Computed values

Formula  Symmetry  Case  observed  Method  Remark  Result
Ta₂SrSi₂C  P4/mmm  on the lattice of SrMo2Si2C  -  LAK  -  electronic DOS in a window of about ±0.2 eV centered on the Fermi energy 0.350 states/eV per atom
Cd₂SeTe  P3m1  -  -  LDA  doubtful: it includes the strain energy of another functional's geometry  formation energy -0.4 eV atom⁻¹
VZrAs  I4/mmm  -  -  r²SCAN+D3(BJ)-ATM  -  electronic DOS in a window of about ±0.2 eV centered on the Fermi energy 0.584 states/eV per atom
Pd  -  +3.6% uniaxial strain along [110]  -  r²SCAN  -  electron-phonon interaction constant lambda 0.418; electronic MFP λ_e (T = 300 K) 7.285 nm
CdZn₃O₂Se₂  C2  -  -  GGA-PBEsol  -  electron effective mass 0.06 m0
NiTe  R-3m  -1% uniaxial strain along [1-100]  -  PBEsol+DMFT  -  maximum PM-phase persistent d-shell moment 0.065 μ_B; instantaneous d-shell moment (maximum over sites) 1.007 μ_B; mass enhancement factor 1.316
Ti2PtS4Se2  P3m1  on the lattice of Hf2PtS4Se2  -  rVV10  -  lowest zone-center optical phonon frequency (negative if imaginary) -66.72 cm-1
Tl₂O₂ClI  Pmm2  -  -  r²SCAN+rVV10  doubtful: the gap is so narrow that the bands may be crossed or inverted  theoretical energy gap 0.1 eV
Al₃P₂As  P3m1  +1.5% uniaxial strain along [1-100]  -  r²SCANh  -  theoretical lowest direct bandgap 3.321 eV
1T-PdSe₂  -  -  -  r²SCAN  -  electronic DOS in a window of about ±0.4 eV centered on the Fermi energy 0.372 states/eV per atom
nine-layer rhombohedral RuBaO₃  -  +1.8% shear strain between [1-100] and [11-20]  -  PET-OMat-S (machine-learned potential)  -  ΔE vs. the undeformed cell 0.634 meV per atom; shearing stress 0.816 GPa
GaIn₃AsSb₃  Pm  -  -  GGA-PBEsol  -  Voigt–Reuss–Hill shear modulus 22.80 GPa; Young's modulus (Voigt–Reuss–Hill average) 58.86 GPa; Voigt-Reuss-Hill Poisson ratio ν_VRH 0.290; Vickers hardness H_V from an empirical formula 3.443 GPa; polycrystalline longitudinal sound velocity 3.701 km s⁻¹; transverse elastic wave velocity in the polycrystal 2.011 km s⁻¹
ZnPtLa  P6₃/mmc  -  -  HSE06  -  V/N 22 A^3/atom
Cs2Ag2SeTe  P4mm  -  -  SevenNet-0 (machine-learned potential)  -  formation energy -0.7 eV atom⁻¹
PbP2O6  C2/m  -  -  GW (G0W0 from r²SCAN)  -  theoretical energy gap 6.3 eV
scheelite-type LuVO4  I41/a  -  LuVO4 (I41/amd): volume 12.80 Å³/atom (298 K, diffraction)  GGA-PBEsol  -  V/N 11 A^3/atom
Cu₂OSe  Cc  -  -  GGA-PBEsol  -  formation energy -0.3 eV atom⁻¹
InAl3AsBi3  Amm2  -  -  GGA-PBEsol  -  incompressibility 46 GPa
CaSr₃O₄  Cmmm  -  -  MACE-MPA-0+D3(BJ) (machine-learned potential)  -  formation energy -3.0 eV atom⁻¹
Pb₂SiGe₃  Cm  at 6 GPa  -  GGA-PBEsol  -  lowest zone-center optical phonon frequency (negative if imaginary) 25.72 cm-1
TaSn2S2Se4  P3m1  -  -  GGA-PBEsol  doubtful: it includes the strain energy of another functional's geometry  formation energy -0.5 eV atom⁻¹
NiCoZrSi₂  I4̄m2  -  -  LDA  -  net spin moment 0.1 μ_B/atom
BaSrRhNiO6  F-43m  -  -  HSE06  -  Voigt–Reuss–Hill shear modulus 69.08 GPa; Young's modulus (Voigt–Reuss–Hill average) 178.5 GPa; c11 212.9 GPa; c12 108.2 GPa; c44 83.20 GPa; largest local magnetic moment (spin contribution) 1.781 μ_B
PbSnGe₃Si₃  Pm  +1.6% biaxial strain in the (001) plane  -  GFN1-xTB (tight binding)  without LO-TO splitting  maximum zone-center phonon frequency (no LO-TO splitting) 316 cm-1
PtTiS₃Te  P3m1  -  -  rVV10  -  electronic DOS in a window of about ±0.2 eV centered on the Fermi energy 0.507 states/eV per atom; Voigt–Reuss–Hill shear modulus 21.92 GPa; Young's modulus (Voigt–Reuss–Hill average) 56.27 GPa; c11 112.0 GPa; c12 34.95 GPa; c13 25.07 GPa
Cd₄RbP₂As  R3̄m  -  -  LDA  -  V/N 24 A^3/atom
Au₂BaSiTe₃Se  P1  +1.6% uniaxial strain along [100]  -  MVS  -  theoretical energy gap 1.0 eV
FeZnP₂O₇  P1  -  -  SevenNet-l3i5 (machine-learned potential)  -  lowest zone-center optical phonon frequency (negative if imaginary) 71.27 cm-1
AlScYN₃  P3m1  -0.8% uniaxial strain along [1-100]  -  mBJ  -  theoretical energy gap 1.3 eV
LuWF6  Fm-3m  -  -  GGA-PBEsol  -  formation energy -2.8 eV atom⁻¹
ZnRuNa₂C₆N₆  Fm3̄m  -  -  MACE-MPA-0 (machine-learned potential)  -  formation energy -0.1 eV atom⁻¹
Zr₂SnBaO₆  Imm2  -  -  HSE06+BSE  -  refractive index at 589 nm including excitonic effects 2.454